Calculated properties

compound	symmetry	case	functional	remark	top zone-centre optical mode [cm⁻¹]	observed
MoRh	P4/mmm	-	PET-OMat-S (machine-learned potential)	without LO-TO splitting	182	-
Ba2N2F	C2/c	+2% biaxial strain in the (001) plane, other dimensions held	PBEsol	without LO-TO splitting	1317	-
Ta₄Nb₂C₃	P31m	-	HSE06	without LO-TO splitting	690	-
GaAl4PAs4	Imm2	at 3 GPa	r2SCAN	without LO-TO splitting	450	-
ordered Ga₀.₅Al₀.₅As₀.₅Sb₀.₅	Pmc2₁	-	PET-OMAD-S (machine-learned potential)	without LO-TO splitting	341	-
ordered In₀.₈Al₀.₂P₀.₂As₀.₈	R3m	under uniaxial strain of -3% in the [112̄0] direction, other dimensions fixed	r2SCAN	without LO-TO splitting	371	-
MgTiCu₄	F4̄3m	constrained to the MgHfCu₄ lattice	HSE06	without LO-TO splitting	296	-
TiTaCu₂	Fm3̄m	-	PET-OMAD-S (machine-learned potential)	without LO-TO splitting	235	-
TaNbCN	P6₃mc	-	HSE06	without LO-TO splitting	756	-
Sc₂PbSnO₆	R3	+1% biaxial strain parallel to (0001)	HSE06	without LO-TO splitting	657	-
kesterite-type Cu₂ZnGeTe₄	-	-1.5% biaxial strain parallel to (001)	optPBE-vdW	without LO-TO splitting	203	-
ScYPt₂	Amm2	-	PBEsol	without LO-TO splitting	198	-
Fe6TlGe	P4/mmm	-	PBEsol	without LO-TO splitting	271	-
ZnO	R3m	-	rigid-ion Morse (force field)	without LO-TO splitting	670	ZnO (P63mc): highest zone-centre phonon 551.7 cm⁻¹ (single crystal, 10 K, inelastic neutron scattering)
As₂OSeS	P1	-	HSE06	without LO-TO splitting	782	-
NaMg₄PAs₂	P4/mmm	-	optPBE-vdW	without LO-TO splitting	317	-
RuOI₂	Immm	-	r2SCAN+D3(BJ)	without LO-TO splitting	718	-
cubic Si₃N₄	-	uniaxial strain ∥ [111]: +3%	r2SCAN	without LO-TO splitting	953	unstrained Si3N4 (P63/m): highest zone-centre phonon 1047 cm⁻¹ (Raman)
WRh₃	I4/mmm	pressure: 5 GPa	r2SCAN	without LO-TO splitting	208	-
HfTi₂Pt₄As₄	I4̄2m	-	PBEsol	without LO-TO splitting	293	-
CaCu2SiSe4	I-42m	-	HSE06	without LO-TO splitting	424	-
Ta2Sn	I4/mmm	-	HSE06	without LO-TO splitting	200	-
B3 BeSe	-	-1.2% biaxial strain parallel to (111)	SevenNet-l3i5 (machine-learned potential)	without LO-TO splitting	488	BeSe (F-43m): highest zone-centre phonon 501 cm⁻¹ (film, Raman scattering)
ordered In₀.₂₅Al₀.₇₅P	Amm2	pressure: 6 GPa	r2SCAN	without LO-TO splitting	474	-